First-principles data

With DFT (PBEsol), we obtain for Ni2 O4 Pb1 (space group Fd-3m) (remark: doubtful) a min. optical phonon freq. at Γ (imag. as negative) of -97.92 cm^-1.

Calculations on L10 NiFe (space group P4/mmm) (+1% biaxial strain in the (110) plane) with HSE03 yield a calculated energy band gap of 0.0 eV.

Calculations on Ba1 Hg1 Se2 (space group Amm2) (+2% uniaxial strain along [100], other dimensions held) with DFT (LDA) yield a calculated minimum vertical band gap of 1.180 eV. In the lab, unstrained Ba1 Hg1 Se2 (Pmc21) shows a band gap of 1.56 eV (optical diffuse reflectance spectroscopy).

Calculations on Sr2GaSbO6 (space group I4/m) with mBEEF yield an average volume per atom of 12 Å^3/atom.

With DFT (PBEsol), we obtain for Be2 N3 P1 (space group Cmc21) (-0.75% uniaxial strain along [001]) an energy difference ΔE with respect to the unstrained lattice of 0.749 meV/atom and a uniaxial stress (tension positive) of -4.114 GPa.

Calculations on Cl2 Pt1 S2 (space group C2/m) (+0.8% uniaxial strain along [010]) with r2SCAN+D3(BJ) yield a min. optical phonon freq. at Γ (imag. as negative) of 102.7 cm^-1.

Calculations on Ba1 La1 Te2 (space group R-3m) with SevenNet-0 (machine-learned potential) yield a modulus of rigidity (Hill average) of 13.30 GPa, an E_Hill of 35.69 GPa, a C11 of 55.70 GPa, a C12 of 26.37 GPa, a C13 of 32.12 GPa and a C33 of 44.99 GPa.

Calculations on B2 N1 P1 (space group Pmn21) with r2SCAN0 yield a calculated energy band gap of 2.1 eV.

With DFT (LDA), we obtain for Zr4CN3 (space group Amm2) a near-Fermi-level density of states (DOS, window half-width ≈ 0.2 eV) of 0.631 states/eV per atom.

With optPBE-vdW, we obtain for Ga1 La4 Mg2 N2 Tl1 (space group I4/mmm) an average volume per atom of 24 Å^3/atom.

With HSE06+D3, we obtain for neon (space group Pm-3n) (remark: doubtful: two programs disagree under rVV10) a ρ of 1.744 g/cm3, a mean NN distance of 2.757 Å, a lattice constant a of 5.356 Å and a mean first-shell distance at the Ne site of 3.086 Å. In the lab, Ne (solid, Fm-3m) shows a density of 1.434 g/cm³ (24.56 K, solid at melting point).

Calculations on ordered K0.5Na0.5AgTe (space group P-3m1) with HLE17 yield a direction-averaged hole mass m_h (harmonic mean) of 0.280 m0.

With PBEsol+DMFT, we obtain for NbAuAl (space group P-6m2) a largest persistent d-electron local moment in the paramagnet of 0.211 μB, a highest instantaneous on-site magnetic moment of the d electrons of 1.795 μB and an effective mass enhancement of 1.169.

Calculations on Nb3 Ti5 (space group P4/mmm) with DFT (PBEsol) yield a bulk modulus of 134 GPa.

With PET-OMAD-S (machine-learned potential), we obtain for Ta2 Ti1 W3 (space group P4/mmm) an average volume per atom of 16 Å^3/atom.

With HISS, we obtain for Br6 Li1 Rb1 Te1 (space group P312) a calculated minimum vertical band gap of 3.625 eV, a modulus of rigidity (Hill average) of 4.88 GPa, an E_Hill of 12.74 GPa, a C11 of 21.35 GPa, a C12 of 8.84 GPa and a C13 of 7.35 GPa.